Calculated properties

We ran HISS on Co3V (space group P63/mmc, hexagonal) (-2% biaxial strain in the (10-10) plane) and found that its calculated VBM–CBM gap is 0.00 eV.
When Ba2CaOP2Sr (space group Immm, orthorhombic) is calculated with B1WC, the calculated VBM–CBM gap is 1.23 eV.
When Ni5Pt4 (space group I4/mmm, tetragonal) (+0.8% biaxial strain in the (001) plane) is calculated with r2SCAN, the calculated VBM–CBM gap is 0.00 eV.
As measured, CsAgCdS2 (alloy, I4/mmm) has a band gap of 2.42 eV (diffuse reflectance). When CsAgCdS2 (space group I-4m2) is calculated with mBJ, the calculated VBM–CBM gap is 2.06 eV.
When CuLi2S4Sb (space group Pc, monoclinic) (+2% biaxial strain in the (001) plane) is calculated with PBEsol+D3(BJ), the calculated VBM–CBM gap is 0.81 eV.
In the lab, TiS2 (CdI2 type, P-3m1) shows a band gap of 0.3 eV (single crystal). When TiS2 (space group C2/m) is calculated with HSE06, the calculated VBM–CBM gap is 1.08 eV.
We ran r²SCAN+D3(BJ) on C2N2S2Se (space group Pnma) (+3.6% biaxial strain in the (001) plane, other dimensions held) and found that its calculated VBM–CBM gap is 2.42 eV.
When Nb3Ni2 (space group P63/mmc, hexagonal) (on the lattice of Nb3Pt2) is calculated with HSE06, the calculated VBM–CBM gap is 0.00 eV.
When CuHf2InO6 (space group R3, rhombohedral) is calculated with HSE06, the calculated VBM–CBM gap is 2.86 eV.
When Co4In3Mg (space group P4/mmm, tetragonal) is calculated with r²SCAN+rVV10, the calculated VBM–CBM gap is 0.00 eV.
As measured, unstrained BaO (rocksalt, Fm-3m) has a band gap of 4.0 eV. When NiAs-type BaO (space group P63/mmc) (on the lattice of RaO) is calculated with PBEsol, the calculated VBM–CBM gap is 2.40 eV.
When CoMo2Rh (space group P4/mmm, tetragonal) is calculated with OFR2, the calculated VBM–CBM gap is 0.00 eV.